DFT results

InGa3O6 [R3], -1.5% uniaxial strain along [0001] by DFT-PBEsol → volume per atom 10.3 A^3/atom
Ca<sub>2</sub>SnPbO<sub>6</sub> [P4/mmm] by DFT-PBEsol → volume per atom 13.9 A^3/atom
ZrNbBSi [R3m] by PET-OMat-S (machine-learned potential) → volume per atom 15.7 A^3/atom
WMo<sub>2</sub>Al [Ama2], -1.2% uniaxial strain along [001] by EAM (force field) → volume per atom 16.4 A^3/atom
WCo [R-3m] by DFT-PBEsol → volume per atom 13.1 A^3/atom
CuZn<sub>2</sub>O<sub>3</sub> [P3m1] by SevenNet-0 (machine-learned potential) → volume per atom 12.1 A^3/atom
CaCu5-type SrCu5 [P6/mmm] by PET-OMAD-S (machine-learned potential) → volume per atom 15.3 A^3/atom; vs observed: volume 16.21 Å³/atom (diffraction)
TiSi [Cmmm] by DFT-PBEsol → volume per atom 14.1 A^3/atom
AgSbSe2 [P4/mmm], +0.75% uniaxial strain along [110] by DFT (LDA) → volume per atom 22.8 A^3/atom
FeCoB<sub>2</sub> [Pmc2<sub>1</sub>], -1.2% biaxial strain in the (001) plane by PET-OMat-S (machine-learned potential) → volume per atom 7.7 A^3/atom
ordered RuGe<sub>0.25</sub>Si<sub>0.75</sub> [R3], -2.4% uniaxial strain along [0001] by PET-OMat-S (machine-learned potential) → volume per atom 13.4 A^3/atom
GeSiC2 [P3m1], P3m1 order with 38% unlike pairs by GFN1-xTB (tight binding) → volume per atom 11.8 A^3/atom
VSnS<sub>4</sub> [Cmmm] by DFT-PBEsol → volume per atom 20.2 A^3/atom
TaC [P3m1] by PET-MAD-S 1.6 (machine-learned potential) → volume per atom 14.0 A^3/atom; vs observed: TaC (Fm-3m): volume 11.04 Å³/atom (diffraction)
PbTiBr<sub>6</sub> [P312] by DFT (LDA) → volume per atom 30.1 A^3/atom
Pd<sub>2</sub>Au<sub>3</sub>Ag [C2/m], +0.5% biaxial strain in the (001) plane by DFT-r2SCAN → volume per atom 16.7 A^3/atom